* Mg2Cd3HgS6 (P3m1): GGA-PBEsol V/N 24.1 Å³ per atom
* Sn2WMoS8 (P3m1): optB88-vdW V/N 20.6 Å³ per atom
* magnesium oxide (I4/m): r²SCAN V/N 14.0 Å³ per atom; vs measured: MgO (Fm-3m): volume = 9.35 Å³/atom (300 K, diffraction)
* half-Heusler TiCoSb (F-43m), +2.4% biaxial strain in the (001) plane: GGA-PBEsol V/N 17.0 Å³ per atom
* Cu2MgGeSe4 (I-42m): PET-MAD-S 1.6 (machine-learned potential) V/N 22.7 Å³ per atom
* Cu3Al5 (P2/m): PET-MAD-S 1.6 (machine-learned potential) V/N 14.0 Å³ per atom
* Sr3Si5 (P-62m): r²SCAN V/N 25.5 Å³ per atom
* Na3LaO3 (Pm-3m): r2SCAN0 V/N 16.2 Å³ per atom
* Mo2SiGe (P2/m): HSE V/N 14.7 Å³ per atom
* KAlSbH (R3m), -2% (0001) biaxial strain: GGA-PBEsol V/N 24.8 Å³ per atom
* MgZn2O3 (P3m1), at 5 GPa: vdW-DF-C09 V/N 11.6 Å³ per atom
* La3SnO (Pm-3m): SevenNet-l3i5 (machine-learned potential) V/N 26.1 Å³ per atom
* La2AuZnSi2 (P-6m2): GGA-PBEsol V/N 22.4 Å³ per atom
* ZnSiS3 (R-3): SevenNet-l3i5 (machine-learned potential) V/N 20.5 Å³ per atom
* NbCo2Cu (Fm-3m), +0.75% (001) biaxial strain: AM05 V/N 12.0 Å³ per atom
* ZnPd2In (Fm-3m): BEEF-vdW V/N 16.7 Å³ per atom
* Sn3GeO8 (P-4m2), -1% (110) biaxial strain: PET-OMat-S+D3(BJ) (machine-learned potential) V/N 13.1 Å³ per atom
* SrMgAgAl2 (Imm2): r²SCAN V/N 23.4 Å³ per atom
* Ba2CaPbSe4 (P2/m): PET-OMat-S (machine-learned potential) V/N 32.7 Å³ per atom
* MgAs2O6 (P-31m), -2.4% strain applied along the [11-20] axis: LDA V/N 9.9 Å³ per atom
* Zr4TiNb3Ge4 (I-42m): r2SCAN+SOC V/N 18.5 Å³ per atom
* Zr4CB3 (P2/m): MACE-MPA-0 (machine-learned potential) V/N 14.0 Å³ per atom
* ScLiZnAl (F-43m): PBEsol+SOC V/N 15.7 Å³ per atom
* L12 ZrPt3 (Pm-3m): optB88-vdW V/N 16.6 Å³ per atom; vs measured: volume = 15.88 Å³/atom (diffraction)